Computed values

Compound	Symmetry	Case	Functional	Remark	Result	measured
MgTiAu2	Fm-3m	(110) surface	r²SCAN	-	electron work function 4.09 eV	-
Al2HfO5	Cmcm	-	a learned potential, on slabs that it relaxed and DFT didn't	-	weighted surface energy ⟨γ⟩ from the Wulff construction (slabs optimised with an ML potential, not with DFT) 1.34 J/m^2; relative area of the predominant {hkl} family on the equilibrium crystal shape (ECS), from MLIP-optimized slabs without DFT reoptimization 57 %; Wulff shape flatness (MLIP-relaxed slabs, no DFT relaxation) 1.15; Wulff shape elongation (MLIP-relaxed slabs, no DFT relaxation) 1.02; Wulff particle sphericity Ψ (surface slabs relaxed by a machine-learning force field, not DFT) 0.87	-
ZnSnC8O8N12H20Cl4	P1	no spin	HSE06+D3	-	mean atomic volume 10.7 Å³ per atom	-
ikunolite (Bi4S3)	R-3m	-	r2SCAN+rVV10	-	ΔH_f -0.28 eV per atom	-
PbIn2S4	Pnma	-	r²SCAN	-	mean atomic volume 22.6 Å³ per atom	volume = 22.13 Å³/atom (diffraction)
Gd2TiO5	Pnma	-	r2SCAN+U	-	mean atomic volume 13.9 Å³ per atom	-
Zr3BeP2	Pnma	-	r2SCAN+rVV10	-	mean atomic volume 16.0 Å³ per atom	-
CaB4(110)	P4/mbm	-	r2SCAN+rVV10	-	specific surface energy 2.40 J/m^2	-
ZrW2O8	P213	interstitial Li	the study of a defect (r2SCAN, against HSE06's band edges, with one trapped carrier's self-interaction removed)	-	E_form (mid-gap Fermi level, growth conditions favoring the defect) -0.42 eV; interstitial E_f at E_F = E_g/2 (elemental chemical potential) -3.14 eV	-
Ba3O2Br	P-3m1	-	r²SCAN	-	calculated density 5.74 g/cc; E_hull (compound itself excluded from the hull) 88 meV atom⁻¹; energy of cohesion 4.62 eV per atom; DOS at E_F 0.29 per eV per atom	-
BeCdSi2As4(100)	I-4	-	r²SCAN	-	electron affinity (semilocal DFT) 3.73 eV; semilocal ionisation potential IP = E_vac − E_V 5.17 eV	-
Fe7(BP4O16)(PO4)4	P1	-	r2SCAN+U	the magnetic order is undecided	maximum atomic magnetic moment μ_max 3.87 μB; magnetization 0.08 T; FM stabilisation energy against the most favourable competing order -14 meV per magnetic atom	-
LaPd5(11-21)	P6/mmm	-	r²SCAN	-	electron work function 4.30 eV	-
ZnInAsTe(010)	Pmn21	-	r2SCAN+rVV10	-	E_vac − E_VBM 5.20 eV	-
KSnAs(10-11)	P63mc	-	r²SCAN	may be polar	specific surface energy 0.53 J/m^2	-
Sc2Mg2C	P-3m1	-	r²SCAN	-	K_0 60 GPa	-
Sc3Zr2	C2/m	-	r²SCAN	-	mean atomic volume 24.2 Å³ per atom	-
Ta3B4(121)	Immm	-	r²SCAN	-	electron work function 4.40 eV	-
HfTi7N8	Fm-3m	-	r²SCAN	-	elongation of the equilibrium crystal shape 1; equilibrium crystal shape (ECS) flatness 1; mean specific surface energy of the Wulff polyhedron 1.489 J/m^2; formation energy of a 5 nm nanoparticle -1.797 eV per atom	-
Sr24Hf6O35Se	P1	-	r²SCAN	-	mean atomic volume 16.1 Å³ per atom	-
trigonal LiNbO3	-	-	the study of doping limits (r2SCAN, against HSE06's band edges)	-	n-type Fermi-level pinning position below the conduction band edge 0.47 eV; Fermi-level limit for hole doping, measured upward from the top of the valence band 2.11 eV	-
Mg17Zn9RuO27	R3m	-	r²SCAN	-	ΔH_f -2.39 eV per atom	-
Ba7CdTa32O88	P312	-	r²SCAN	-	ΔH_f -3.15 eV per atom	-
K2BeSe2	Ibam	-	the study of doping limits (r2SCAN, against HSE06's band edges)	-	n-type Fermi-level pinning position below the conduction band edge 0.85 eV; Fermi-level limit for hole doping, measured upward from the top of the valence band -0.15 eV	-